crystal & symmetry & system & experiment & theory & remark & volume per atom [Å^3/atom] \\
\hline
monoclinic C₅H₆N₃NaO₇ & P2₁/m & - & volume = 10.46 Å³/atom (295 K, diffraction) & r2SCAN+rVV10 & - & 9.6 \\
La₀.₃₇₅Sc₀.₆₂₅VO₄ & I4₁/amd & disordered solid solution & - & r²SCAN & - & 13.0 \\
murdochite-type Ni₆MnO₈ & Fm3̄m & - & volume = 9.60 Å³/atom (diffraction) & r2SCAN+U & - & 9.7 \\
rhombohedral silicon oxide phosphate & R3̄ & - & - & r²SCAN & - & 12.0 \\
Cu₂ZnSi₀.₈₇₅Sn₀.₁₂₅S₄ & Pmn2₁ & disordered solid solution & - & r²SCAN & - & 18.1 \\
V₀.₄₇₆Ti₀.₅₂₄Te₂ & P3̄m1 & disordered solid solution & - & r2SCAN+rVV10 & - & 26.6 \\
monoclinic AuBO₃ & P2₁/c & - & - & r2SCAN+rVV10 & - & 11.6 \\
La₃Nb₀.₅Sb₀.₅O₇ & Cmcm & disordered solid solution & - & r²SCAN & The cell didn't keep the structure that is given, since the atoms of one kind of site moved 0.12 Å together, so its values are those of a distorted form & 15.1 \\
Ba2LaRu0.25Bi0.75O6 & P-1 & random alloy & - & r²SCAN & - & 16.7 \\
Pd₂Ge₀.₇₆₂As₀.₂₃₈ & P6̄2m & disordered solid solution & - & r²SCAN & - & 15.1 \\
Cu₀.₅Ag₀.₅AlTe₂ & I4̄2d & disordered solid solution & - & r2SCAN+rVV10 & - & 28.6 \\
triclinic RbDyGe₂I₈ & P1̄ & - & - & r2SCAN+rVV10 & - & 40.4 \\
LaV0.875Y0.125O3 & P21/c & random alloy & - & r2SCAN+U & - & 12.6 \\
Hf0.875Cr0.125O2 & P21/c & random alloy & - & r²SCAN & - & 11.3 \\
3R-AgNiO2 & R-3m & - & volume = 11.45 Å³/atom (diffraction) & r2SCAN+U & - & 11.5 \\
Ni₀.₇₅Cu₀.₂₅Nb₂O₆ & Pbcn & disordered solid solution & - & r2SCAN+U & - & 11.2 \\